zircon-type ZrSiO$_{4}$, +0.75% uniaxial strain along [001]
functional: PET-OMat-S (machine-learned potential)
V/N: 11.2 Å³/atom
expt.: unstrained ZrSiO4 (I41/amd): volume = 10.88 Å³/atom (diffraction)

MnZn3 (Pm-3m)
functional: PET-OMat-S (machine-learned potential)
remark: not the ground state
V/N: 12.9 Å³/atom
expt.: volume = 14.38 Å³/atom (diffraction)

orthorhombic Al1 F5 Fe1 (Immm)
functional: DFT (PBEsol)
V/N: 11.7 Å³/atom
expt.: volume = 11.71 Å³/atom (diffraction)

hexagonal La$_{2}$O$_{3}$, +0.75% uniaxial strain along [1-100]
functional: MACE-MPA-0 (machine-learned potential)
V/N: 16.5 Å³/atom
expt.: unstrained La2O3 (Ia-3): volume = 18.62 Å³/atom (diffraction)

LiCu3Sn2 (P-3m1)
functional: AM05
V/N: 17.9 Å³/atom

tetragonal Al2 Ba1 O6 Ti1 (P4/mmm)
functional: DFT (PBEsol)
V/N: 10.3 Å³/atom

trigonal Mo1 Re1 S2 Se2 (P3m1)
functional: PBE+D3(BJ)
V/N: 18.1 Å³/atom

monoclinic Ge1 S2 Se2 Si1 (C2), +1% uniaxial strain along [001]
functional: PET-OMat-S (machine-learned potential)
V/N: 26.9 Å³/atom

hexagonal Al1 Ga1 O6 Sc2 (P$\bar{6}$m2), -1.2% biaxial strain in the (11-20) plane
functional: DFT (PBEsol)
V/N: 10.5 Å³/atom

TaNbN2 (C2/m), -1.6% uniaxial strain along [100]
functional: DFT (r2SCAN)
V/N: 10.8 Å³/atom

rhombohedral Ge1 Hg1 O3 (R32), at 3 GPa
functional: PET-OMat-S (machine-learned potential)
V/N: 12.0 Å³/atom

alpha-WSi$_{2}$
functional: DFT (PBE)
V/N: 13.7 Å³/atom
expt.: volume = 13.48 Å³/atom (diffraction)

monoclinic Br1 Hg1 P1 (Cm), +0.75% biaxial strain in the (001) plane
functional: PBE+D3(BJ)
V/N: 28.9 Å³/atom

orthorhombic N6 Nb1 Ta5 (Imm2), +1.6% biaxial strain in the (001) plane
functional: PET-OMat-S (machine-learned potential)
V/N: 11.8 Å³/atom

Si5GeN8 (Pm), -0.8% biaxial strain in the (100) plane
functional: SevenNet-l3i5 (machine-learned potential)
V/N: 10.8 Å³/atom

monoclinic As4 Au1 Co1 (C2/m)
functional: rev-vdW-DF2
V/N: 18.2 Å³/atom